At the GGA-PBEsol level, a nanosheet of hafnium vanadium selenide (HfVSe4) (+2% equibiaxial in-plane strain) shows an average DOS within approximately ±0.2 eV of the Fermi level of 0.489 states/eV per atom, a spin polarization near E_F of 82.24 %, a maximum local spin moment of 1.186 μB, a ΔE vs. the undeformed cell of 6.804 meV per atom and an average in-plane stress (tensile positive) of 1.505 N/m.
At the GGA-PBEsol level, TaNbCo4 in F-43m (spins alternating (001) planes) shows an average DOS within approximately ±0.2 eV of the Fermi level of 1.538 states/eV per atom, a maximum local spin moment of 0.000 μB and an energy relative to the ferromagnetically initialized state of 0.69 meV per Co atom.
According to r²SCAN, tantalum vanadium hydride (TaVH) in Cm (-2% equibiaxial strain in (001)) has an average DOS within approximately ±0.2 eV of the Fermi level of 0.573 states/eV per atom and an average band velocity magnitude at E_F of 4.679 10⁵ m/s.
According to GGA-PBE, iridium cobalt nickel silicide (IrCoNi2Si4) in Pm (+2.4% equibiaxial strain in (001)) has an average DOS within approximately ±0.2 eV of the Fermi level of 0.347 states/eV per atom, a ΔE vs. the undeformed cell of 13.15 meV per atom and a ⟨σ_∥⟩ (tension positive) of 6.666 GPa.
At the AM05 level, AuBNCl in P3m1 (remark: doubtful) shows an average DOS within approximately ±0.2 eV of the Fermi level of 0.322 states/eV per atom.
According to GGA-PBE, AlBP2 in C2/m (remark: doubtful) has an average DOS within approximately ±0.2 eV of the Fermi level of 0.039 states/eV per atom.
At the GGA-PBEsol level, lithium zirconium iridium boride (Li3Zr2Ir3B) in R3m (uniaxial strain ε = -0.75% along [0001]) shows an average DOS within approximately ±0.2 eV of the Fermi level of 0.582 states/eV per atom, a ΔE vs. the undeformed cell of 0.493 meV per atom and a uniaxial stress (tension positive) of -1.442 GPa.
At the LDA (VWN) level, indium in P6_3/mmc (remark: doubtful) shows an average DOS within approximately ±0.2 eV of the Fermi level of 0.494 states/eV per atom and an average band velocity magnitude at E_F of 10.88 10⁵ m/s.
According to r²SCAN, Li2Pt in P6/mmm has an average DOS within approximately ±0.2 eV of the Fermi level of 0.217 states/eV per atom and an average band velocity magnitude at E_F of 8.671 10⁵ m/s.
According to GGA-PBE, Pt3Zn3As2 in Pmm2 has an average DOS within approximately ±0.2 eV of the Fermi level of 0.436 states/eV per atom.
At the r²SCAN level, hafnium titanium molybdenum silicide (Hf2TiMoSi4) in Pm (+2% biaxial strain parallel to (001), zero out-of-plane strain) shows an average DOS within approximately ±0.2 eV of the Fermi level of 0.507 states/eV per atom and a ⟨σ_∥⟩ (tension positive) of 7.459 GPa.
At the revPBE level, Fe2CoNi in P4/mmm shows an average DOS within approximately ±0.2 eV of the Fermi level of 1.146 states/eV per atom, an average band velocity magnitude at E_F of 2.467 10⁵ m/s, a spin polarization near E_F of -74.83 % and a maximum local spin moment of 2.708 μB.
At the GGA-PBEsol level, hafnium tantalum niobium nitride (HfTaNb2N4) in R-3m shows an average DOS within approximately ±0.2 eV of the Fermi level of 0.374 states/eV per atom.
According to GGA-PBEsol, mercury sulfide in P3_121 (at 2 GPa) has an average DOS within approximately ±0.2 eV of the Fermi level of 0.390 states/eV per atom.
According to GGA-PBEsol, strontium copper arsenide (SrCu2As2) in P-3m1 (-2.4% equibiaxial strain in (0001)) has an average DOS within approximately ±0.2 eV of the Fermi level of 0.540 states/eV per atom, a ΔE vs. the undeformed cell of 5.886 meV per atom and a ⟨σ_∥⟩ (tension positive) of -2.205 GPa.
According to DFT-LDA, intermetallic FeNi in R-3m (lattice fixed to that of FePd) has an average DOS within approximately ±0.2 eV of the Fermi level of 1.371 states/eV per atom, an average band velocity magnitude at E_F of 2.683 10⁵ m/s, a spin polarization near E_F of -73.91 % and a maximum local spin moment of 2.868 μB. When unstrained FeNi (alloy, Fm-3m) is measured, the ordered moment is 2.6 μB (for Fe, neutron diffuse scattering).